Task: estimate the HSE06+D3 result for C<sub>6</sub>H<sub>6</sub>BFO<sub>2</sub> [P2<sub>1</sub>/c, no. 14] (+2% biaxial strain in the (010) plane, other dimensions held).
Answer: theoretical band gap 4.95 eV

Task: estimate the HSE12s result for tungsten tin platinum sulfide (WSnPtS<sub>6</sub>) [P3m1, no. 156].
Answer: theoretical band gap 0.00 eV

Task: estimate the DD-r2SCANH result for carbon disulfide [Cmce, no. 64].
Answer: theoretical band gap 5.78 eV

Task: estimate the HSE result for CdHg3MgSe5 [Imm2] (at 1.5 GPa).
Answer: theoretical band gap 0.84 eV

Task: estimate the HSE result for Ruddlesden–Popper Sr<sub>3</sub>Ti<sub>2</sub>O<sub>7</sub> (+1.5% biaxial strain in the (100) plane, other dimensions held).
Answer: theoretical band gap 3.38 eV
As measured, unstrained Sr3Ti2O7 (layered perovskite, I4/mmm) has a band gap of 3.2 eV.

Q: What does GGA-PBEsol give for zinc gold antimonide (ZnAuSb) [P6<sub>3</sub>mc, no. 186] (+3% biaxial strain in the (0001) plane, other dimensions held)?
A: The theoretical band gap is 0.00 eV.

Q: What does HSE06+D3(BJ) give for NbSn2Se6 [C2/m] (at 0.5 GPa)?
A: The theoretical band gap is 0.00 eV.

Q: What does HSE12s give for sodium silver gold sulfide (Na<sub>2</sub>AgAuS<sub>2</sub>) [P-6m2, no. 187]?
A: The theoretical band gap is 0.00 eV.

Task: estimate the HSE result for Cd<sub>3</sub>BeS<sub>3</sub>Se [P4/mmm, no. 123] (remark: doubtful).
Answer: theoretical band gap 0.30 eV

Q: What does GGA-PBEsol give for silver aluminum gallium selenide (Ag<sub>2</sub>AlGaSe<sub>4</sub>) [I-4, no. 82] (+1.6% biaxial strain in the (001) plane)?
A: The theoretical band gap is 0.63 eV.

Q: What does LDA give for lithium permanganate [Cmcm, no. 63]?
A: The theoretical band gap is 1.59 eV.

Q: What does r²SCAN give for CrFe4Rh [F-43m]?
A: The theoretical band gap is 0.00 eV.

Task: estimate the HSE result for ordered Sb<sub>3</sub>Te<sub>0.5</sub>Se<sub>1.5</sub> [Pm, no. 6].
Answer: theoretical band gap 0.00 eV

Q: What does LDA give for C<sub>28</sub>H<sub>22</sub>O<sub>2</sub>S<sub>4</sub> [P2<sub>1</sub>/c, no. 14] (at 1.5 GPa)?
A: The theoretical band gap is 0.99 eV.

Task: estimate the rev-vdW-DF2 result for ordered Hg<sub>0.6</sub>Cd<sub>0.4</sub>S [R3m, no. 160] (on the lattice of Pb3Cd2S5).
Answer: theoretical band gap 0.00 eV

Task: estimate the HSE12s result for Pb3Ag2Zn2P4 [P-3m1].
Answer: theoretical band gap 0.00 eV

Q: What does LDA give for Sb<sub>2</sub>SSe<sub>2</sub> [C2/m, no. 12] (at 0.5 GPa)?
A: The theoretical band gap is 0.43 eV.
Experimentally, Sb2SSe2 (alloy, Pnma) has a band gap of 1.25 eV (nanostructure, optical absorption).

Q: What does optB88-vdW give for 2H-YCuO<sub>2</sub> [P6<sub>3</sub>/mmc, no. 194] (+1.2% biaxial strain in the (10-10) plane)?
A: The theoretical band gap is 2.73 eV.
Experimentally, unstrained YCuO2 (phase not stated) has an optical gap of 3.5 eV.

Task: estimate the N12-SX result for C<sub>8</sub>H<sub>6</sub>N<sub>2</sub>O<sub>2</sub>Se<sub>4</sub> [P-1, no. 2] (+1.6% biaxial strain in the (100) plane, other dimensions held).
Answer: theoretical band gap 1.38 eV

Q: What does LDA give for Na<sub>2</sub>H<sub>11</sub>PO<sub>8</sub> [Pmn2<sub>1</sub>, no. 31] (+3% uniaxial strain along [100], other dimensions held)?
A: The theoretical band gap is 5.22 eV.

Task: estimate the r²SCAN result for Y4CoRhPd [P2/m].
Answer: theoretical band gap 0.00 eV

Task: estimate the HSE result for zirconium ruthenium germanide (Zr<sub>2</sub>RuGe<sub>2</sub>) [P4/mbm, no. 127] (-1% uniaxial strain along [110]).
Answer: theoretical band gap 0.00 eV

Task: estimate the r2SCAN+rVV10+SOC result for hafnium zirconium lead arsenide (HfZr<sub>3</sub>Pb<sub>2</sub>As<sub>2</sub>) [P-6m2, no. 187].
Answer: theoretical band gap 0.00 eV

Task: estimate the HSE result for magnesium cobalt oxide (Mg<sub>2</sub>CoO<sub>3</sub>) [Immm, no. 71] (remark: not the ground state; doubtful: a reported test of magnetic order or of stability may not show what is said of it).
Answer: theoretical band gap 4.07 eV

Q: What does HSE give for Ge7C [Pmm2] (+3% biaxial strain in the (010) plane, other dimensions held)?
A: The theoretical band gap is 0.00 eV.

Task: estimate the rVV10 result for C<sub>14</sub>H<sub>12</sub>F<sub>4</sub>Br<sub>2</sub>N<sub>2</sub> [P2<sub>1</sub>/c, no. 14].
Answer: theoretical band gap 3.35 eV

Q: What does r²SCAN give for zirconium monosilicide [Cmmm, no. 65] (on the lattice of TiSi)?
A: The theoretical band gap is 0.00 eV.
In the lab, unstrained ZrSi (B27, Pnma) shows a band gap of 0 eV (metallic, no gap).

Task: estimate the HSE result for SnPb<sub>2</sub>TeO<sub>4</sub>Br<sub>2</sub> [Amm2, no. 38] (+2.4% biaxial strain in the (100) plane, other dimensions held).
Answer: theoretical band gap 2.32 eV

Q: What does B3PW91 give for sodium gallium bromide (Na<sub>4</sub>GaBr<sub>5</sub>) [C2/m, no. 12]?
A: The theoretical band gap is 4.72 eV.

Task: estimate the GW (G₀W₀@r2SCAN) result for ordered Rb<sub>0.5</sub>K<sub>0.5</sub>P<sub>3</sub> [P4/mcc, no. 124].
Answer: theoretical band gap 2.58 eV

Q: What does GGA-PBEsol give for Mn6Fe3Co2Ni [Cm] (+1.5% biaxial strain in the (001) plane, other dimensions held)?
A: The theoretical band gap is 0.00 eV.

Q: What does GW (G₀W₀@r2SCAN) give for C<sub>14</sub>H<sub>4</sub>S<sub>12</sub> [P-1, no. 2]?
A: The theoretical band gap is 2.73 eV.